{"compound": "Na2S4O6·2H2O", "space_group": "C2, #5", "method": "hybrid DFT (HSE06)", "calculated energy gap [eV]": 4.94}
{"compound": "zinc thioaluminate (ZnAl2S4)", "space_group": "I-4, #82", "method": "hybrid DFT (HSE06)", "calculated energy gap [eV]": 4.29, "observed": "ZnAl2S4 (spinel, Fd-3m): band gap 3.42 eV"}
{"compound": "Cs3AlCl6 (cesium aluminum chloride)", "space_group": "Fm-3m, #225", "method": "hybrid DFT (HSE06)", "calculated energy gap [eV]": 5.94}
{"compound": "YZn2SbO6", "space_group": "R3, #146", "method": "hybrid DFT (HSE06)", "calculated energy gap [eV]": 3.98}
{"compound": "filled skutterudite BaFe4Sb12", "method": "DFT (r2SCAN)", "calculated energy gap [eV]": 0.00, "observed": "band gap 0 eV (filled skutterudite, a metal, no gap)"}
{"compound": "BaSrTi2O6", "space_group": "Fm-3m", "method": "DFT (r2SCAN)", "calculated energy gap [eV]": 2.21, "observed": "Ba0.5Sr0.5TiO3 (alloy, Pm-3m): optical gap 3.96 eV (film)"}
{"compound": "CNBr", "space_group": "Pmmn, #59", "method": "hybrid DFT (HSE06)", "calculated energy gap [eV]": 6.35}
{"compound": "NbS2ICl", "space_group": "P-1, #2", "method": "optB86b-vdW", "calculated energy gap [eV]": 1.28}
{"compound": "K3Ba3AsP2", "space_group": "P-62m, #189", "method": "DFT (r2SCAN)", "calculated energy gap [eV]": 0.98}
{"compound": "double perovskite Cs2InSbCl6", "method": "hybrid DFT (HSE06)", "calculated energy gap [eV]": 0.74}
{"compound": "BeC2H6", "space_group": "Ibam, #72", "method": "r²SCAN+D3", "calculated energy gap [eV]": 5.39}
{"compound": "Li2TiTeO6", "space_group": "Pnn2", "method": "r²SCAN+rVV10", "calculated energy gap [eV]": 3.00, "observed": "band gap 3.67 eV"}